We ran SG4 on Pd3Ni5Ge4 (Pm, no. 6) and found that its near-Fermi-level density of states (DOS, window half-width ≈ 0.4 eV) is 0.507 states/eV per atom. When Na2Li2PbSb2 (R-3m, no. 166) is calculated with PET-MAD-S 1.6+D3(BJ) (machine-learned potential), the V/N is 24.8 Å3/atom. We ran HISS on a (100) slab of ordered Cd0.6Zn0.4Te (I-4m2, no. 119) (t_film = 6.7 Å) and found that its theoretical VBM–CBM gap is 2.53 eV. As measured, Cd0.6Zn0.4Te (alloy, F-43m) has a band gap of 1.84 eV (film, 4.5 K, exciton photoluminescence plus binding energy). When a (100)-oriented film of TaWAu (≈8 Å thick, Au → Cu substitution at the outermost Au sites) is calculated with DFT (PBEsol), the near-Fermi-level density of states (DOS, window half-width ≈ 0.2 eV) is 0.753 states/eV per atom. When Na3Bi (P-3c1) is calculated with DFT (r2SCAN), the V/N is 30.7 Å3/atom. We ran MACE-MPA-0 (machine-learned potential) on Sr2Bi2O2Te3 (C2/m, no. 12) and found that its Voigt–Reuss–Hill shear modulus is 13.33 GPa, its Hill Young's modulus EH is 34.12 GPa, its Poisson's ratio νH in the Hill approximation is 0.280, its polycrystalline longitudinal elastic wave velocity vl is 2.622 km/s, its transverse wave speed cT in a polycrystalline solid is 1.449 km/s and its ΘD (elastic) is 155.9 K. We ran hybrid DFT (HSE06) on NaZr2AsTe2 (R-3m, no. 166) and found that its near-Fermi-level density of states (DOS, window half-width ≈ 0.4 eV) is 0.245 states/eV per atom. When a neutral B antisite on the P site (site 4 of 4) in B3P2Sb (P3m1, no. 156) (48-atom simulation cell) is calculated with hybrid DFT (HSE06) (remark: doubtful), the total spin magnetic moment of the cell is 0.500 μB and the largest on-site spin moment is 0.033 μB. When a Ge-on-P substitution in PH4I (P4/nmm, no. 129) (1/8 substitution) is calculated with r2SCAN+D3(BJ), the total spin magnetic moment of the cell is 0.997 μB and the largest on-site spin moment is 0.083 μB. When the (11-20) surface of InGaAl3Sb5 (R3m) (8.8 Å film) is calculated with HISS, the ionization potential is 5.35 eV. We ran hybrid DFT (HSE06) on K2Au4AsPSe8 (P222, no. 16) (remark: doubtful: it includes the strain energy of another functional's geometry) and found that its E_mix (ref. KAu2PSe4 and KAu2AsSe4, both I222) is 0.134 meV per atom. We ran PET-OMat-S (machine-learned potential) on MoPt2Cu (P4/mmm, no. 123) and found that its C44 is 109.8 GPa, its Poisson's ratio νH in the Hill approximation is 0.303, its polycrystalline longitudinal elastic wave velocity vl is 4.614 km/s, its transverse wave speed cT in a polycrystalline solid is 2.454 km/s and its ΘD (elastic) is 334.1 K. When a neutral C antisite on the N site (next to 5 Hf and 1 Zr) in Hf5ZrC3N3 (Amm2, no. 38) (24-atom simulation cell) is calculated with DFT (r2SCAN), the near-Fermi-level density of states (DOS, window half-width ≈ 0.4 eV) is 0.193 states/eV per atom. When a (110) slab of Fr2Se3 (Cmc21, no. 36) (t_film = 13.0 Å) is calculated with hybrid DFT (HSE06), the average nearest-neighbor distance ⟨dNN⟩ is 2.867 angstrom, the vertical distance between the film's topmost and bottommost nuclei is 12.16 angstrom and the shortest nearest-neighbor distance is 2.351 angstrom. When Sn7C (P-43m, no. 215) is calculated with DFT (r2SCAN), the near-Fermi-level density of states (DOS, window half-width ≈ 0.4 eV) is 0.319 states/eV per atom and the alloy formation energy referenced to the Fd-3m phases of tin and carbon is 410.7 meV per atom. We ran hybrid DFT (HSE06) on the (10-10) surface of In3PAs2 (P-3m1) (6.8 Å film) (remark: doubtful) and found that its near-Fermi-level density of states (DOS, window half-width ≈ 0.2 eV) is 0.255 states/eV per atom. We ran hybrid DFT (HSE06) on the (11-20) surface of NaAcPo2 (R-3m) (7.2 Å film) and found that its electron affinity χ is 2.96 eV. We ran hybrid DFT (HSE06) on a Sb-on-Si substitution in LiInSi2O6 (C2/c, no. 15) (1/8 substitution) (remark: doubtful: it includes the strain energy of another functional's geometry) and found that its substitution energy E_sub is 6.84 eV. When Ba2SnBiO6 (Fm-3m, no. 225) is calculated with TPSS, the near-Fermi-level density of states (DOS, window half-width ≈ 0.4 eV) is 0.111 states/eV per atom. We ran LAK on a neutral O interstitial in Ba2RuH6 (Fm-3m) (36-atom cell, from the pure elements) (remark: doubtful: it includes the strain energy of another functional's geometry) and found that its formation enthalpy is -3.05 eV. We ran MS2 on a neutral Al-on-Cu antisite in RuCuAl4 (P4/mmm) (under +0.75% of biaxial strain in the (001) plane, 24-atom cell) and found that its near-Fermi-level density of states (DOS, window half-width ≈ 0.4 eV) is 0.469 states/eV per atom. We ran PET-OMat-S (machine-learned potential) on Cu substituting for Pt (site 3 of 4) in HfPt9Sn2 (P4/mmm) (1 in 36) and found that its substitution energy E_sub is 0.33 eV. When a (100) slab of SrO2 (Immm, no. 71) (t_film = 6.3 Å) is calculated with optB88-vdW, the ionization potential is 3.15 eV. When a Mg-on-In substitution in Au3InBi2 (C2/m, no. 12) (1/6 substitution) is calculated with hybrid DFT (HSE06) (remark: doubtful), the near-Fermi-level density of states (DOS, window half-width ≈ 0.4 eV) is 0.292 states/eV per atom. We ran DFT (PBEsol) on Au substituting for Cd in NiCd3 (Pm-3m) (8.33% Au) and found that its near-Fermi-level density of states (DOS, window half-width ≈ 0.4 eV) is 0.452 states/eV per atom. When a neutral In-on-Au antisite in Ni2AuIn (P4/mmm) (32-atom cell, from the pure elements) is calculated with DFT (PBEsol), the formation enthalpy is 0.18 eV. When RuPt4Pd (P4/mmm) is calculated with DFT (r2SCAN), the E_f is -0.03 eV per atom. We ran DFT-LDA on the (10-11) surface of AlB2-type MgB2 (P6/mmm) (6.3 Å film) and found that its near-Fermi-level density of states (DOS, window half-width ≈ 0.2 eV) is 0.380 states/eV per atom. When an Ir-on-Os substitution in OsHCl6 (C2/m, no. 12) (1/4 substitution) is calculated with HSE12, the theoretical energy gap between occupied and unoccupied states is 1.178 eV, the total spin magnetic moment of the cell is 1 μB and the largest on-site spin moment is 1.856 μB. When Au substituting for Pd (site 1 of 3) in Pd3Al (P4/mbm) (1 in 24) is calculated with DFT (r2SCAN) (remark: doubtful: the cells may differ in a second way, such as a distortion that only some of them made, so their differences needn't come from the stated change), the substitution energy E_sub is 0.25 eV. We ran hybrid DFT (HSE06) on an As-on-Si substitution (3-fold site) in Hf2Ni2Si3 (P21/m, no. 11) (1/12 substitution) and found that its near-Fermi-level density of states (DOS, window half-width ≈ 0.4 eV) is 0.281 states/eV per atom. We ran DFT (PBEsol) on a neutral Cl monovacancy in Rb2OsF2Cl4 (C2/m, no. 12) (36-atom simulation cell) and found that its total spin magnetic moment of the cell is 7 μB and its largest on-site spin moment is 1.005 μB.